Calculated properties

r2SCAN+D4 gives CsSrBiBr₆ (P312) (remark: doubtful: it includes the strain energy of another functional's geometry) a formation energy of -1.81 eV per atom.
HSE06 predicts that ordered In₁.₅Al₀.₅Te₃ (R3) has a volume per atom of 30.8 A^3/atom.
PBEsol predicts that Zn₃Ge (Pm3̄m) (remark: without LO-TO splitting) has a highest optical phonon frequency at Γ of 163 1/cm.
rVV10 gives Hf₃C₂N (P3̄m1) (+5.4% shear strain between [0001] and [1-100]) a mean density of states in a window of roughly ±0.2 eV centred on EF of 0.164 states/eV per atom, a strain energy Es of 21.74 meV/atom and a shear stress τ of 10.46 GPa.
PBEsol gives Rh2CuAl (Fm-3m) (remark: without LO-TO splitting) a highest optical phonon frequency at Γ of 308 1/cm.
PBEsol predicts that HgSnSbBi (R3m) (remark: without LO-TO splitting) has a highest optical phonon frequency at Γ of 155 1/cm.
WC gives La₃Ge (Pm3̄m) a mean density of states in a window of roughly ±0.2 eV centred on EF of 1.220 states/eV per atom.
r2SCAN gives Ba2Ga3Al (Cm) a mean density of states in a window of roughly ±0.2 eV centred on EF of 0.439 states/eV per atom.
WC predicts that CuV2O6 (P-1) (-1% uniaxial strain along [001]) has a net magnetization of 0.11 μB per atom.
rVV10 predicts that ZrTi2Se6 (R-3) (+4.5% biaxial strain in the (0001) plane, other dimensions held) has a lowest zone-centre optic mode frequency (negative when imaginary) of -44.91 1/cm.
PET-MAD-S 1.6 (machine-learned potential) predicts that BaCu₂SnS₃Se (P1) has a G_Hill of 18.14 GPa, a VRH Young's modulus of 46.88 GPa, an ω_max(Γ) of the simulation cell of 366.1 1/cm, a νH of 0.292, a polycrystalline longitudinal elastic wave velocity vl of 3.642 km s⁻¹ and a shear sound speed (polycrystalline) of 1.974 km s⁻¹.
HSE06+D3 predicts that TeAsCl (P6₃mc) (+2.4% uniaxial strain along [1-100]) has a lowest zone-centre optic mode frequency (negative when imaginary) of 19.19 1/cm.
r2SCAN gives zinc-blende lutetium nitride a volume per atom of 16.6 A^3/atom. As measured, LuN (Fm-3m) has a volume of 13.53 Å³/atom (diffraction).
PBEsol predicts that RhIrNi2Al4 (Pmm2) (remark: without LO-TO splitting) has a highest optical phonon frequency at Γ of 368 1/cm.
PBEsol gives MnAu5 (Cmmm) (on the lattice of MnPd5) a lowest zone-centre optic mode frequency (negative when imaginary) of 98.08 1/cm.
PBEsol gives Ga₂Al₄P₃As₃ (P4̄m2) a lowest zone-centre optic mode frequency (negative when imaginary) of 63.00 1/cm.
PBEsol gives Sc₂TiAl (Fm3̄m) a compression modulus of 79 GPa.
r2SCAN gives ZrNbRuC (P6̄m2) a formation energy of -0.49 eV per atom.
PBEsol gives CsPbBr₂Cl (Cmc2₁) a CBM effective mass of 0.58 m_0.
r2SCAN gives chalcopyrite copper aluminum diselenide (I4̄2d) (+2% biaxial strain in the (100) plane, other dimensions held) a computed minimum vertical band gap of 1.295 eV. Experimentally, unstrained CuAlSe2 (I-42d) has a band gap of 2.67 eV (direct).
WC gives magnesium hexafluorotitanate (MgTiF₆) (C2/m) a computed band gap Eg of 4.71 eV.
HSE06 predicts that Pd₇Cd (Fm3̄m) (remark: without LO-TO splitting) has a highest optical phonon frequency at Γ of 215 1/cm.
AM05 gives ordered In₀.₂Al₀.₈Sb (Cm) a volume per atom of 30.5 A^3/atom.
rev-vdW-DF2 predicts that NbAu (P4/nmm) has a mean density of states in a window of roughly ±0.2 eV centred on EF of 0.809 states/eV per atom, an average Fermi velocity of 5.089 10⁵ m/s, a second-order elastic constant C11 of 243.9 GPa, a second-order elastic constant C12 of 125.8 GPa, a second-order elastic constant C13 of 149.8 GPa and a second-order elastic constant C33 of 250.1 GPa.